Formula & Symmetry & System & lab value & Theory & Remark & Result \\
\hline
BaAl2SnO6 & Imm2 & - & - & GGA-PBE & - & volume 11.5 Å³/atom \\
β-germanium nitride & - & -1% biaxial strain in the (0001) plane & - & GGA-PBE & - & strain normal to the (0001) plane 0.491 % \\
Ba2F2GaO4Sc & I4/mmm, #139 & +1% biaxial strain in the (110) plane & - & LDA & - & lattice constant a 5.644 Å; lattice constant c 8.300 Å; density 6.173 g/cm³; mean distance to the nearest neighbour 2.148 Å; shortest distance from F to its first shell of neighbours 2.062 Å; longest distance from F to its first shell of neighbours 2.089 Å \\
orthorhombic tridymite (silica) & C2221, #20 & - & - & r²SCAN & doubtful & hole mass (harmonic mean over directions) 2.424 m_e \\
GeSi2Sn & P3m1, #156 & +0.75% uniaxial strain along [11-20] & - & GGA-PBE & - & energy relative to the unstrained cell 0.457 meV/atom; uniaxial stress, positive in tension 0.840 GPa \\
AlBi3O6 & R3, #146 & -1.5% biaxial strain in the (0001) plane & - & GGA-PBE & - & calculated band gap 2.46 eV \\
Mn3NiN (manganese nickel nitride) & Pm-3m, #221 & +0.75% uniaxial strain along [001] & unstrained Mn3NiN (Pm-3m): volume = 11.74 Å³/atom (diffraction) & SevenNet-l3i5 (machine-learned potential) & - & volume 11.3 Å³/atom \\
CCaFKO3 & P-6m2, #187 & -2.4% biaxial strain in the (0001) plane & - & GGA-PBEsol & - & calculated smallest direct gap 4.423 eV \\